Computed values

W₇Re [C2/m]
functional: DFT (r2SCAN)
remark: doubtful: the k-mesh, or the interpolation on it, may be too coarse
c-axis length: 5.479 Å

ordered CuInS₁.₅Se₀.₅ [C2], -0.5% biaxial strain in the (001) plane
functional: DFT (PBEsol)
strain energy: 0.361 meV per atom
mean in-plane stress (negative in compression): -0.475 GPa

cubic SnTiO₃ [Pm3̄m]
functional: MACE-MPA-0 (machine-learned potential)
incompressibility: 186 GPa
measured: SnTiO3 (R-3): bulk modulus 23 GPa (synchrotron powder diffraction in a diamond anvil cell to 19 GPa)

zinc-blende Si₀.₅Ge₀.₅, at 2 GPa
functional: revTPSS
cell volume per atom: 21.0 A^3/atom

Li₄AgBr₅ [I4/mmm]
functional: PET-MAD-S 1.6 (machine-learned potential)
cell volume per atom: 21.6 A^3/atom

ordered W₀.₂₅Mo₀.₇₅Te₂ [Pm]
functional: r2SCAN+rVV10
electronic DOS in a window of about ±0.4 eV centered on the Fermi energy: 0.305 states/eV per atom

In2GeSiO7 [Cm], -3% biaxial strain in the (001) plane
functional: PBE+D3
average electron effective mass: 0.30 m_0

GeSi₂ [P3m1]
functional: GFN1-xTB (tight binding)
cell volume per atom: 22.7 A^3/atom